Crystal & Symmetry & Case & Theory & Remark & Result & observed \\
\hline
Sn4GeSi9 & Cm & - & DFT-LDA & - & N(E) within ~0.4 eV of E_F 0.181 states/eV per atom & - \\
Heusler AlCo2Ti & Fm-3m & - & r2SCAN meta-GGA & - & N(E) within ~0.4 eV of E_F 0.347 states/eV per atom; spin polarisation near the Fermi level 86.37 %; highest spin moment of any atom 0.807 μ_B & ordered moment 0.35 μB (for Co) \\
Ga5InSb6 & P2 & substitutional P impurity at the Sb site (next to 3 Ga and 1 In), on 1 of 12 sublattice sites & HSE06 hybrid DFT & doubtful: it includes the strain energy of another functional's geometry & substitution energy E_sub -0.08 eV & - \\
Ti2AgAl5 & P4/mmm & Fe substituting for Al (next to 8 Al and 4 Ti), 1 in 20 & r2SCAN meta-GGA & - & length of lattice vector a 4.007 Å; unit-cell parameter c 7.791 Å; ⟨d_NN⟩ (dopant site, 12-fold coordination) 2.778 Å; change in average atomic volume -0.814 % & - \\
Pt2S3Se3V & Cm & two-dimensional (2D) nanosheet, 2 ML & TASK & - & total magnetic moment per atom 0.11 μB per atom & - \\
Ca2LaO6Sb (001) & P21/c & 8.2 Å thick layer & HISS+SOC & doubtful: the cells may differ in a second way, such as a distortion that only some of them made, so their differences needn't come from the stated change & calculated band gap 5.25 eV & - \\
La2CuZn4Al3 & P-4m2 & - & optB88-vdW & - & N(E) within ~0.4 eV of E_F 0.483 states/eV per atom & - \\
HfZr2TiN2 & Amm2 & O substituting for N (next to 2 Hf, 2 Ti and 2 Zr), 1 in 8 & MACE-MPA-0 (machine-learned potential) & - & substitution energy E_sub -1.58 eV & - \\
AsGa4P3 & Pm & neutral As self-interstitial, periodic cell with 32 atoms & r2SCAN meta-GGA & - & greatest distance moved by any host atom 0.826 Å & - \\
GeSiC & I41md & (110) surface, 14.2 Å film & r²SCAN+SOC & doubtful: it includes the strain energy of another functional's geometry & γ_surf 1.43 J m-2 & - \\
CdPbSSe3Zn2 & Pmm2 & - & BLYP & doubtful & hole effective mass (harmonic mean over directions) 0.781 m_0 & - \\
AlCaCu2 (11-20) & R3m & 6.3 Å thick layer & HSE06 hybrid DFT & - & calculated band gap 0.00 eV & - \\
Ge3Hf3Ta2 & P63/mcm & substitutional Sn impurity at the Ge site, on 1 of 12 sublattice sites & r2SCAN meta-GGA & - & N(E) within ~0.4 eV of E_F 0.500 states/eV per atom & - \\
pyrochlore-type lanthanum zirconate & - & substitutional Ru impurity at the Zr site, on 1 of 8 sublattice sites & r2SCAN meta-GGA & doubtful & calculated maximum gap around the Fermi energy 0.999 eV & - \\
CuSn2 (001) & Pnma & 5.9 Å thick layer & r2SCAN meta-GGA & - & N(E) within ~0.2 eV of E_F 0.451 states/eV per atom & - \\
At2H4MgO2 & C2/m & substitutional N impurity at the O site, on 1 of 8 sublattice sites & DFT (PBEsol) & - & net spin magnetisation per cell 1 μ_B; highest spin moment of any atom 0.482 μ_B & - \\
F6IrZn & R-3 & substitutional Fe impurity at the Ir site, on 1 of 4 sublattice sites & r2SCAN meta-GGA & - & net spin magnetisation per cell 9 μ_B; highest spin moment of any atom 4.195 μ_B & - \\
C8Si5Ti3 & P3m1 & substitutional P impurity at the C site (site 2 of 8), dopant: P, 3.12% & AM05 & - & net spin magnetisation per cell 1 μ_B; highest spin moment of any atom 0.216 μ_B & - \\
FeIr3 & P4/mmm & substitutional Mo impurity at the Ir site (site 1 of 2), on 1 of 24 sublattice sites & MACE-MPA-0 (machine-learned potential) & - & substitution energy E_sub -0.23 eV & - \\
MnAl6 & Cmcm & Ag substituting for Al (site 2 of 3), 1 in 24 & r2SCAN meta-GGA & - & length of lattice vector a 7.480 Å; b 6.434 Å; unit-cell parameter c 8.756 Å; ⟨d_NN⟩ (dopant site, 11-fold coordination) 2.765 Å; change in average atomic volume 0.720 % & - \\
Fe5CoNi4 & P4/mmm & (110) surface, 7.0 Å film & HSE12s & - & total magnetic moment per atom 2.17 μB per atom & - \\
Mg13Co & C2/m & neutral Mg vacancy (site 2 of 5), 28-atom cell & r2SCAN meta-GGA & - & N(E) within ~0.4 eV of E_F 0.417 states/eV per atom & - \\
AuCu2La (11-20) & R3m & 8.6 Å thick layer & HSE06 hybrid DFT & - & work function Φ 3.56 eV & - \\
CoMn2Zn & - & (110)-oriented film, ≈8 Å thick, Zn → Mg substitution at the outermost Zn sites & HSE12s & - & total magnetic moment per atom 2.46 μB per atom & - \\